Computed values

compound; symmetry; system; functional; result; expt.
LiTiF4; I4_1md, no. 109; -; r2SCAN+U; "ρ_calc 3.21 g/cc; ΔE vs. competing phases 22 meV per atom"; -
zirconium diphosphide; Pa-3, no. 205; -; DFT (PBE); computed smallest direct gap 0.53 eV; -
Y2BiAs; R-3m, no. 166; compare: mixture; PBEsol against the same mixture; formation energy with respect to competing phases (PBEsol) 23 meV per atom; -
alpha′-NaV2O5; -; -; DFT (r2SCAN); computed smallest direct gap 0.88 eV; optical gap 0.9 eV (single crystal, 300 K, ellipsometry)
CN2S2Cl2; Pbca, no. 61; -; r2SCAN+D4; net spin moment 0.00 μ_B/atom; -
V8O7F2; P-3m1, no. 164; -; r2SCAN+U+rVV10; mean atomic volume 10.3 Å³/atom; -
Sr2FeCuAs2F2; Pccm, no. 49; -; DFT (r2SCAN); computed bandgap energy 0.32 eV; -
TlBi; Pm-3m, no. 221; -; DFT (r2SCAN); mean atomic volume 30.8 Å³/atom; -